Formula; Space group; Case; experiment; Functional; Volume [Å³ per atom]
monoclinic Ga7AlP6Sb2; #6; -2% biaxial strain in the (001) plane; -; MACE-MPA-0 (machine-learned potential); 22.5
Ag; Fm-3m; +3.6% uniaxial strain along [110]; unstrained Ag (Fm-3m): volume 17.05 Å³/atom (293 K, diffraction); DFT (LDA); 16.2
rhombohedral SnGeSTe; #160; -; -; revTPSS; 25.7
tetragonal Ni3Fe; #139; +1.2% biaxial strain in the (001) plane; unstrained Ni3Fe (Pm-3m): volume 11.14 Å³/atom (diffraction); DFT-PBEsol; 10.7
tetragonal TiTaW2Mo4; #123; +1.5% biaxial strain in the (001) plane; -; DFT (LDA); 15.6
cubic BTO; -; -; volume 12.86 Å³/atom (diffraction); DFT (LDA); 12.2
15R-silicon carbide; -; -; SiC (P3m1): volume 10.35 Å³/atom (diffraction); DFT-PBEsol; 10.6
rhombohedral AlGa3SbP3; #160; -; -; DFT-PBEsol; 22.1
monoclinic HfRu2IrO8; #10; -; -; SevenNet-l3i5 (machine-learned potential); 11.3
ReVS3Te; Pmn21; -; -; optB88-vdW; 19.7
hexagonal Mn6SnBi; #187; -1% biaxial strain in the (11-20) plane; -; PET-OMat-S (machine-learned potential); 13.7
monoclinic MnCoAs4; #10; -1% biaxial strain in the (001) plane; -; DFT-PBEsol; 14.8
chalcopyrite silver indium selenide; #122; +2% biaxial strain in the (001) plane; unstrained AgInSe2 (I-42d): volume 27.27 Å³/atom (diffraction); DFT-r2SCAN; 28.3
SrMg2N2; P-3m1; -3.6% biaxial strain in the (0001) plane; -; MACE-MPA-0+D3(BJ) (machine-learned potential); 13.5
zinc-blende aluminum phosphide; -; -; -; DFT (LDA); 20.0
tetragonal ordered Ge0.75Si0.25; #115; +0.75% uniaxial strain along [100]; -; DFT-PBE; 23.1